First-principles data

quartz (SiO2) [P3221], -1.6% biaxial strain in the (0001) plane
functional: DFT (LDA)
cell volume per atom: 12 Å3/atom
experiment: unstrained SiO2 (P3221): volume = 12.56 Å³/atom (diffraction)

Zn2SeS [P-4m2]
functional: PET-MAD-S 1.6+D3(BJ) (machine-learned potential)
cell volume per atom: 21 Å3/atom

Co1 Ge2 Pd3 Si2 [Pm], at 3 GPa
functional: PET-OMat-S (machine-learned potential)
cell volume per atom: 15 Å3/atom

marcasite-type RuSb2 [Pnnm]
functional: DFT-PBE
cell volume per atom: 22 Å3/atom
experiment: volume = 21.05 Å³/atom (diffraction)